First-principles data

According to DFT (LDA), Sr$_2$HfAlO$_6$ (Fm-3m, No. 225) has a V/N of 12 Å^3/atom.

According to SevenNet-l3i5 (machine-learned potential), Ca$_4$SeTe$_3$ (Cmmm, No. 65) (-3% axial strain in the [010] direction) has a V/N of 31 Å^3/atom.

At the DFT-PBEsol level, CaIn2S4 (Cccm) shows a V/N of 24 Å^3/atom. In experiments on CaIn2S4 (Fd-3m), the volume is 22.33 Å³/atom (diffraction).

According to DFT-PBEsol, MgCdO$_2$ (R3m, No. 160) has a V/N of 14 Å^3/atom.

At the DFT-HSE06 level, ZrCoNiZn (F-43m, No. 216) shows a V/N of 14 Å^3/atom.

At the TM level, Hf$_3$BN$_2$ (Immm, No. 71) shows a V/N of 12 Å^3/atom.

According to PET-OMAD-S (machine-learned potential), Sc$_2$InAlN$_4$ (Pm, No. 6) has a V/N of 13 Å^3/atom.

At the DFT-PBEsol level, Hg2GeSiAs4 (I-4) shows a V/N of 24 Å^3/atom.

According to DFT-HSE06, Ga$_5$N$_4$As (Imm2, No. 44) has a V/N of 13 Å^3/atom.

According to vdW-DF2, HfTiSe4 (P2/m) (at 2 GPa) has a V/N of 25 Å^3/atom.

According to mBEEF, ScIn$_3$N$_4$ (P-43m, No. 215) has a V/N of 15 Å^3/atom.

According to r2SCAN+D3(BJ), BaSrCa2O2Se2 (P3m1) has a V/N of 26 Å^3/atom.

At the DFT (LDA) level, Y$_5$Zn (P4/mmm, No. 123) shows a V/N of 27 Å^3/atom.

At the DFT-r2SCAN level, Nb$_2$TaMo$_3$ (P2/m, No. 10) shows a V/N of 17 Å^3/atom.

According to DFT (LDA), YNbO$_4$ (I4$_1$/amd, No. 141) has a V/N of 14 Å^3/atom. In experiments on YNbO4 (C2/c), the volume is 12.22 Å³/atom (diffraction).

According to MACE-MPA-0 (machine-learned potential), NaCd$_2$AlS$_4$ (I-42m, No. 121) has a V/N of 25 Å^3/atom.

According to DFT-PBEsol, wurtzite CdS (-2% axial strain in the [0001] direction) has a V/N of 25 Å^3/atom. Experimentally, unstrained CdS (P63mc) has a volume of 25.12 Å³/atom (diffraction).

According to DFT-PBEsol, Sc$_9$Hf$_2$Zr (Immm, No. 71) (-1.5% axial strain in the [010] direction) has a V/N of 23 Å^3/atom.

According to DFT-HSE06, CuGePS (R3m) has a V/N of 19 Å^3/atom.

According to DFT (LDA), Zr$_2$Ti$_2$PbSb (I4mm, No. 107) has a V/N of 20 Å^3/atom.

According to r2SCAN+SOC, BeZn$_4$Se$_3$Te$_2$ (Imm2, No. 44) has a V/N of 24 Å^3/atom.

According to DFT-PBEsol, RbKScF$_5$ (Pmmm, No. 47) has a V/N of 19 Å^3/atom.

At the DFT-HSE06 level, HfTiCu (I4mm, No. 107) (-1.5% axial strain in the [100] direction) shows a V/N of 17 Å^3/atom.

At the rSCAN level, Nb$_3$Pd (Pm-3n, No. 223) shows a V/N of 17 Å^3/atom.

According to DFT-r2SCAN, Nb$_2$WZn (P4/mmm, No. 123) has a V/N of 16 Å^3/atom.

At the DFT-HSE06 level, Ag2ZnSnS4 (I-42m) shows a V/N of 23 Å^3/atom.

At the rMS-RPBEl level, Hf$_3$Au (Pm-3n, No. 223) shows a V/N of 20 Å^3/atom.

At the HSE06+D3(BJ) level, W$_2$SeS$_2$Te (P1, No. 1) shows a V/N of 19 Å^3/atom.

At the BEEF-vdW level, MgCdHg$_3$S$_5$ (R3m, No. 160) (-1.5% biaxial strain parallel to (10-10)) shows a V/N of 26 Å^3/atom.

At the PET-MAD-S 1.6 (machine-learned potential) level, Al$_5$P$_4$As (Imm2, No. 44) (external pressure of 8 GPa) shows a V/N of 19 Å^3/atom.

According to SevenNet-0 (machine-learned potential), Ni3Al2Si (P4/mmm) has a V/N of 12 Å^3/atom.

At the vdW-DF2 level, Sc$_7$InO$_{12}$ (Pm, No. 6) shows a V/N of 11 Å^3/atom.